Crystal; Symmetry; experiment; Method; Mean atomic volume [Å³ per atom]
alpha-titanium; P63/mmc, No. 194; volume = 17.64 Å³/atom (diffraction); MS2; 17.2